LDA (VWN) gives gamma′-NbCo3 an average DOS within approximately ±0.2 eV of the Fermi level of 0.999 states/eV per atom and an average vF of 2.648 10⁵ m/s. PBE gives C54 titanium disilicide ((001)-plane biaxial strain: +2%) an average DOS within approximately ±0.2 eV of the Fermi level of 0.371 states/eV per atom, a total energy per atom referenced to zero strain of 10.47 meV atom⁻¹ and an average in-plane normal stress (+ tensile, − compressive) of 5.890 GPa. PBEsol gives PbSi4CGe4 (R3m, no. 160) an average DOS within approximately ±0.2 eV of the Fermi level of 0.234 states/eV per atom. PBEsol predicts that NdIrGe3 (I4mm, no. 107) has an average DOS within approximately ±0.2 eV of the Fermi level of 1.181 states/eV per atom, a spin polarization P close to the Fermi level of 76.56 % and a largest local spin magnetic moment μ_spin of 3.066 μ_B. PBEsol gives TaW5Mo2 (Pm, no. 6) (+2% (010) biaxial strain, out-of-plane dimension fixed) an average DOS within approximately ±0.2 eV of the Fermi level of 0.442 states/eV per atom and an average in-plane normal stress (+ tensile, − compressive) of 12.26 GPa. BLYP gives B2 nickel monoaluminide (at 1.5 GPa) an average DOS within approximately ±0.2 eV of the Fermi level of 0.424 states/eV per atom and an average vF of 7.037 10⁵ m/s. r2SCAN predicts that TiBi2AlO6 (R-3, no. 148) has an average DOS within approximately ±0.2 eV of the Fermi level of 0.308 states/eV per atom. Measurements on unstrained MnO2 (P42/mnm) find an ordered moment of 2.34 μB (for Mn). PBEsol predicts that β-manganese dioxide (P42/mnm, no. 136) ((100)-plane biaxial strain: -1%) has an average DOS within approximately ±0.2 eV of the Fermi level of 0.222 states/eV per atom, a largest local spin magnetic moment μ_spin of 2.407 μ_B, a total energy per atom referenced to zero strain of 0.858 meV atom⁻¹ and an average in-plane normal stress (+ tensile, − compressive) of -1.604 GPa. WC predicts that LaRu2BiO6 (R32) has an average DOS within approximately ±0.2 eV of the Fermi level of 0.526 states/eV per atom, a spin polarization P close to the Fermi level of -66.69 % and a largest local spin magnetic moment μ_spin of 0.575 μ_B. PBEsol gives Sc2ZnSn (P4/mmm, no. 123) (cell parameters taken from Sc2ZnPb) an average DOS within approximately ±0.2 eV of the Fermi level of 0.611 states/eV per atom and an average vF of 3.186 10⁵ m/s. vdW-DF predicts that YAsSe2Te2 (P-6m2, no. 187) (cell parameters taken from YTaSe2Te2) has an average DOS within approximately ±0.2 eV of the Fermi level of 0.853 states/eV per atom. revPBE predicts that Nb (niobium metal) has an average DOS within approximately ±0.2 eV of the Fermi level of 1.571 states/eV per atom and an average vF of 5.437 10⁵ m/s.